Formula & Symmetry & measured & Method & Result \\
\hline
Ag8O3F & P-3m1, trigonal & - & SevenNet-l3i5 (machine-learned potential) & elastic modulus C44 32.28 GPa; highest Γ-point phonon frequency of the simulation cell 315.1 cm⁻¹; mixing enthalpy with respect to P-3m1 Ag2F and P-3m1 Ag2O -13.60 meV atom⁻¹; Hill-averaged Poisson ratio 0.381; polycrystalline P-wave velocity 4.029 km/s; isotropic aggregate VS 1.768 km/s \\
PtNi2Cu2Al5 & P3m1, trigonal & - & EAM (force field) & elastic modulus C44 24.05 GPa; Hill-averaged Poisson ratio 0.404; polycrystalline P-wave velocity 4.165 km/s; isotropic aggregate VS 1.669 km/s; Debye temperature from elastic constants 226.9 K \\
GaAl3AsSb3 & R3m, rhombohedral & - & DFT-PBE & elastic modulus C44 27.30 GPa; Hill-averaged Poisson ratio 0.252; empirically predicted hardness HV 4.603 GPa; polycrystalline P-wave velocity 4.620 km/s; isotropic aggregate VS 2.660 km/s; Debye temperature from elastic constants 288.0 K \\
CoCuAl2 & P4/mmm, tetragonal & - & SevenNet-0 (machine-learned potential) & elastic modulus C44 38.36 GPa \\
AgInTe2 & P-4m2, tetragonal & AgInTe2 (I-42d): longitudinal speed of sound 3.125 km/s (polycrystal, 295 K, ultrasonic pulse-echo), transverse speed of sound 1.504 km/s (polycrystal, 295 K, ultrasonic pulse-echo); AgInTe2 (chalcopyrite, I-42d): Debye temperature 156 K (calorimetric, 0 K value, low-temperature specific heat) & MACE-MPA-0 (machine-learned potential) & elastic modulus C44 15.25 GPa; Hill-averaged Poisson ratio 0.366; polycrystalline P-wave velocity 2.950 km/s; isotropic aggregate VS 1.356 km/s; Debye temperature from elastic constants 139.0 K \\
TiMoN & I41md, tetragonal & - & MACE-MPA-0 (machine-learned potential) & elastic modulus C44 100.3 GPa; Hill-averaged Poisson ratio 0.325; polycrystalline P-wave velocity 7.065 km/s; isotropic aggregate VS 3.596 km/s; Debye temperature from elastic constants 521.8 K \\
InGaNAs & R3m, rhombohedral & - & PET-OMat-S (machine-learned potential) & elastic modulus C44 29.43 GPa \\
NiCu2Al & F-43m & - & DFT-r2SCAN & elastic modulus C44 126.3 GPa; Hill-averaged Poisson ratio 0.377 \\
Ga2AlAs2Sb & I-4m2, tetragonal & - & PET-OMAD-S (machine-learned potential) & elastic modulus C44 44.04 GPa; Hill-averaged Poisson ratio 0.261; empirically predicted hardness HV 5.013 GPa; polycrystalline P-wave velocity 4.563 km/s; isotropic aggregate VS 2.597 km/s; Debye temperature from elastic constants 295.4 K \\
wurtzite MgS & P63mc, hexagonal & - & DFT-PBEsol & elastic modulus C44 17.67 GPa; Hill-averaged Poisson ratio 0.361; polycrystalline P-wave velocity 6.283 km/s; isotropic aggregate VS 2.930 km/s; Debye temperature from elastic constants 347.8 K \\
TiSi4C5 & R3m, rhombohedral & - & PET-OMat-S (machine-learned potential) & elastic modulus C44 62.09 GPa \\
ordered PbS0.8Se0.2 & I4/mmm, tetragonal & - & DFT (LDA) & elastic modulus C44 17.47 GPa; Hill-averaged Poisson ratio 0.281; polycrystalline P-wave velocity 3.638 km/s; isotropic aggregate VS 2.009 km/s; Debye temperature from elastic constants 226.6 K \\